{"compound": "ZrTiNb4", "space_group": "P-3m1, #164", "method": "linear response in r2SCAN", "dimensionless e-ph coupling constant": 1.29}
{"compound": "Zr4Nb5WAl2", "space_group": "Amm2, #38", "method": "linear response in r2SCAN", "dimensionless e-ph coupling constant": 1.63}
{"compound": "LaAgCd", "space_group": "P-62m, #189", "method": "linear response in r2SCAN", "dimensionless e-ph coupling constant": 0.80}
{"compound": "Li4GeSi", "space_group": "R3m", "method": "linear response in PBEsol", "dimensionless e-ph coupling constant": 0.26}
{"compound": "YIrP", "space_group": "I41md", "method": "linear response in PBEsol", "dimensionless e-ph coupling constant": 0.84}
{"compound": "ThBi", "space_group": "Pm-3m", "method": "linear response in PBEsol", "dimensionless e-ph coupling constant": 0.86}
{"compound": "BaAu", "space_group": "Pnma, #62", "method": "linear response in PBEsol", "dimensionless e-ph coupling constant": 0.33}
{"compound": "Pd2AlSi", "space_group": "Fm-3m", "method": "linear response in PBEsol", "dimensionless e-ph coupling constant": 0.71}
{"compound": "Ti2Re", "space_group": "P-3m1, #164", "method": "linear response in PBEsol", "dimensionless e-ph coupling constant": 0.41}
{"compound": "NaSrPt2H6", "space_group": "P4/mmm, #123", "method": "linear response in r2SCAN", "dimensionless e-ph coupling constant": 0.66}
{"compound": "RhPb2", "space_group": "I4/mmm, #139", "method": "linear response in PBEsol", "dimensionless e-ph coupling constant": 1.61}
{"compound": "CsCl-type YbAg", "method": "linear response in PBEsol", "dimensionless e-ph coupling constant": 0.19}
{"compound": "Zr3Bi", "space_group": "Pm-3n, #223", "method": "linear response in PBEsol", "dimensionless e-ph coupling constant": 1.47}
{"compound": "AcAlSi", "space_group": "P-6m2, #187", "method": "linear response in PBEsol", "dimensionless e-ph coupling constant": 0.16}
{"compound": "CaAlSi", "space_group": "P6_3/mmc, #194", "method": "linear response in r2SCAN", "dimensionless e-ph coupling constant": 0.66}
{"compound": "HfZrCu", "space_group": "Ima2, #46", "method": "linear response in PBEsol", "dimensionless e-ph coupling constant": 1.51}
{"compound": "La4Mg", "space_group": "I4/m", "method": "linear response in PBEsol", "dimensionless e-ph coupling constant": 1.31}
{"compound": "Y2ZrH8", "space_group": "R-3m", "method": "linear response in r2SCAN", "dimensionless e-ph coupling constant": 0.39}
{"compound": "Nb4CoSi", "space_group": "P4/mcc", "method": "linear response in r2SCAN", "dimensionless e-ph coupling constant": 0.73}
{"compound": "LiZr2PTe2", "space_group": "R-3m, #166", "method": "linear response in PBEsol", "dimensionless e-ph coupling constant": 0.35}
{"compound": "CaBeSi", "space_group": "P6_3/mmc, #194", "method": "linear response in PBEsol", "dimensionless e-ph coupling constant": 0.22}
{"compound": "Sn4As3", "space_group": "R-3m, #166", "method": "linear response in r2SCAN", "dimensionless e-ph coupling constant": 0.50}
{"compound": "LiCuAs", "space_group": "P4/nmm, #129", "method": "linear response in PBEsol", "dimensionless e-ph coupling constant": 0.28}
{"compound": "Sr2RhGe", "space_group": "P4/nmm, #129", "method": "linear response in PBEsol", "dimensionless e-ph coupling constant": 0.15}
{"compound": "YGe", "space_group": "Pnma, #62", "method": "linear response in PBEsol", "dimensionless e-ph coupling constant": 0.27}
{"compound": "Ti2TaAu", "space_group": "P4/mmm", "method": "linear response in PBEsol", "dimensionless e-ph coupling constant": 0.56}
{"compound": "LuScS2", "space_group": "P6_3/mmc, #194", "method": "linear response in PBEsol", "dimensionless e-ph coupling constant": 0.24}
{"compound": "La6YTh", "space_group": "P4/mmm", "method": "linear response in PBEsol", "dimensionless e-ph coupling constant": 1.52}
{"compound": "MgIn2", "space_group": "Cmmm, #65", "method": "linear response in r2SCAN", "dimensionless e-ph coupling constant": 0.62}
{"compound": "CaAcTl2", "space_group": "Fm-3m, #225", "method": "linear response in PBEsol", "dimensionless e-ph coupling constant": 0.76}
{"compound": "Ag3Hg2GaO2", "space_group": "P-3m1, #164", "method": "linear response in PBEsol", "dimensionless e-ph coupling constant": 0.28}
{"compound": "TaNb", "space_group": "Cmmm, #65", "method": "linear response in PBEsol", "dimensionless e-ph coupling constant": 1.10, "observed": "TaNb (alloy, Im-3m): electron–phonon coupling constant 0.708 (by McMillan's formula)"}